Sr2Bi2O2Te3 [C2/m] / DFT-HSE06 / calculated bandgap energy 1.24 eV
NaP4N7 [C2/c] / DFT-HSE06 / calculated bandgap energy 5.75 eV
La2BiN [P4/nmm] / DFT-HSE06 / calculated bandgap energy 0.00 eV
ordered In0.25Ga0.75Te [P6_3mc] / DFT-HSE06 / calculated bandgap energy 0.91 eV
Pb3(B3O7)(NO3) [Pnma] / DFT-HSE06 / calculated bandgap energy 4.50 eV
YPd6Ge [P4/mmm] / DFT-r2SCAN / calculated bandgap energy 0.00 eV
zinc phosphide [Ia-3] / DFT-HSE06 / calculated bandgap energy 1.12 eV [experimental value: Zn3P2 (P42/nmc): band gap 1.5 eV (300 K, direct)]
Fe(BF4)3 [P6_3/m] / DFT-HSE06 / calculated bandgap energy 4.32 eV
NaCuAl2Se4 [I-42m] / DFT-HSE06 / calculated bandgap energy 2.24 eV
PbZnUO5 [C2/c] / DFT-r2SCAN / calculated bandgap energy 2.11 eV
AgSb2TeSe3 [R-3m] / DFT-HSE06 / calculated bandgap energy 0.00 eV
Ba2BiInS5 [Cmc2_1] / DFT-HSE06 / calculated bandgap energy 2.27 eV [experimental value: band gap 1.55 eV (UV-vis-NIR optical absorption)]
yttrium oxycyanamide [P-3m1] / GW (G0W0@r²SCAN) / calculated bandgap energy 5.92 eV
Pd4Pt [I4/m] / DFT-HSE06 / calculated bandgap energy 0.00 eV
C10H20O3S2 [P-1] / r²SCAN+rVV10 / calculated bandgap energy 4.68 eV
La3HfN4 [Pmn2_1] / DFT-HSE06 / calculated bandgap energy 0.00 eV
Cs2GeOSeS [C2/m] / DFT-HSE06 / calculated bandgap energy 3.62 eV
TlAu3O6 [C2/m] / DFT-HSE06 / calculated bandgap energy 2.44 eV
Cs3NaOs2O9 [P63/mmc] / DFT-r2SCAN / calculated bandgap energy 0.24 eV
C12H18MoN6O3 [R-3] / DFT-HSE06 / calculated bandgap energy 4.91 eV
lanthanum ferrite [Imma] / DFT-HSE06 / calculated bandgap energy 3.68 eV
LiCrAmF6 [P2_1/c] / DFT-HSE06 / calculated bandgap energy 0.46 eV
Sc2Nb3Ge4 [Pnma] / DFT-r2SCAN / calculated bandgap energy 0.00 eV
NpOF4 [I4/m] / DFT-HSE06 / calculated bandgap energy 3.91 eV
BaSnO2 [P2_1/c] / DFT-HSE06 / calculated bandgap energy 2.22 eV
TiNbAu [P21/m] / DFT-r2SCAN / calculated bandgap energy 0.00 eV
Rb3LiTi7O16 [P1] / DFT-HSE06 / calculated bandgap energy 4.58 eV
Ba3Ag3Au2 [Cmcm] / DFT-r2SCAN / calculated bandgap energy 0.00 eV
CsSi(P2O7)F [P21] / DFT-HSE06 / calculated bandgap energy 7.27 eV
MgCr2O2(PO4)2 [P1] / r²SCAN+U / calculated bandgap energy 0.29 eV
Ra2UHfO6 [Fm-3m] / DFT-HSE06 / calculated bandgap energy 2.67 eV
Au2O(TeO3)2 [Pba2] / DFT-HSE06 / calculated bandgap energy 2.62 eV